Compound, Space group, System, lab value, Method, Remark, Result
Ni3Sn4, C2/m, "(001) surface, 5.0 Å film", -, DFT (PBEsol), -, ⟨d_NN⟩ 2.526 Å; separation of the film's two opposite outermost atomic planes 2.975 Å; shortest interatomic distance 2.504 Å
NiCuIn, P3m1, -, -, PET-OMat-S (machine-learned potential), -, mean atomic volume 14.4 Å³/atom
ZnSiN2, P3m1, "(11-20) facet, 7.6-Å-thick slab", -, HSE06@PBE, -, valence band maximum below the vacuum level 6.20 eV
C49 TiSi2, Cmcm, -, -, DFT (PBE), -, electronic density of states near the Fermi level (within about 0.4 eV) 0.296 states/eV per atom
B2 ZrRu, Pm-3m, -, volume = 17.16 Å³/atom (diffraction), DFT (PBEsol), -, mean atomic volume 16.9 Å³/atom
HfSiC2, P3m1, "neutral silicon vacancy (VSi) (site 2 of 3), 36-atom simulation cell", -, DFT (PBEsol), -, total spin magnetic moment of the cell 0.043 μB; highest spin magnetic moment among all atomic sites 0.004 μB
Sc2TaNbO8, Immm, "(001) surface, 10.3 Å film", -, DFT (PBEsol), -, valence band maximum below the vacuum level 7.06 eV
GeBi2S2Te2, -, "selenium-for-sulfur substitution (SeS) (6-fold site) in a sheet, sublattice concentration 1/8", -, DFT (PBEsol), doubtful, valence band maximum below the vacuum level 5.26 eV
ordered YSc1.5Al0.5N3, C2/m, -, -, PET-OMat-S (machine-learned potential), -, lowest zone-center optical phonon frequency (negative if imaginary) -94.96 cm^-1
PdCoIr2Si8, Cmmm, "copper-for-iridium substitution (CuIr), sublattice concentration 1/4", -, DFT (LDA), -, length of lattice vector a 7.865 Å; cell parameter along the b axis 11.17 Å; cell length c 3.890 Å; average distance from the dopant site to its 8 nearest neighbors 2.416 Å; relative change in mean atomic volume -0.987 %
CuPt-ordered In2AsSb, R3m, "(11-20) surface, 8.9 Å film", -, DFT (r2SCAN), -, electron affinity χ 3.95 eV
chalcopyrite MgSiAs2, -, "neutral interstitial lithium atom (Li_i), 32-atom simulation cell", -, DFT (PBEsol), -, displacement d_max of the most displaced host atom 0.226 Å
H2Cd2O2BrCl, P3m1, "tellurium-for-bromine substitution (TeBr), sublattice concentration 1/4", -, DFT (PBEsol), -, length of lattice vector a 3.680 Å; cell length c 10.68 Å; average distance from the dopant site to its 6 nearest neighbors 2.864 Å; relative change in mean atomic volume 1.813 %
ordered Hf0.5Ti0.5W2, F-43m, "niobium-for-tungsten substitution (NbW), 6.25% Nb-doped", -, revPBE, -, electronic density of states near the Fermi level (within about 0.4 eV) 0.514 states/eV per atom
NiAs-type PtBi, -, "lead-for-bismuth substitution (PbBi), sublattice concentration 1/16", -, PET-OMat-S (machine-learned potential), -, energy of substitution 0.11 eV
ZnSiO3, R32, "iron-for-silicon substitution (FeSi), sublattice concentration 1/8", -, DFT (LDA), -, total spin magnetic moment of the cell 3.997 μB; highest spin magnetic moment among all atomic sites 3.226 μB